## MoSSe in Cm, +2.25% biaxial strain in the (100) plane
DFT-LDA results
calculated energy band gap: 0.52 eV
measured: MoSSe (P3m1): band gap = 1.96 eV (film, 1 layer, 13 K, scanning tunnelling spectroscopy)

## rhombohedral ordered In0.2Ga0.8P0.4As0.6 in R3m, at 4 GPa
r2SCAN meta-GGA results
calculated energy band gap: 1.30 eV

## orthorhombic RhIrRuW in Pmmm
HSE06 hybrid DFT results
calculated energy band gap: 0.00 eV

## orthorhombic TiNb in Cmmm
GGA-PBEsol results
calculated energy band gap: 0.00 eV

## rhombohedral S in R-3
HSE06+D3 results
calculated energy band gap: 3.43 eV
measured: S (Fddd): band gap = 2.5 eV

## trigonal Sn2AuNi2 in P3m1, at 12 GPa
HSE06 hybrid DFT results
calculated energy band gap: 0.00 eV

## trigonal ordered Rb0.5Na0.5CuSe in P-3m1
HSE06 hybrid DFT results
calculated energy band gap: 1.24 eV

## triclinic HFeO2 in P1
PBEsol+DMFT results
calculated energy band gap: 3.98 eV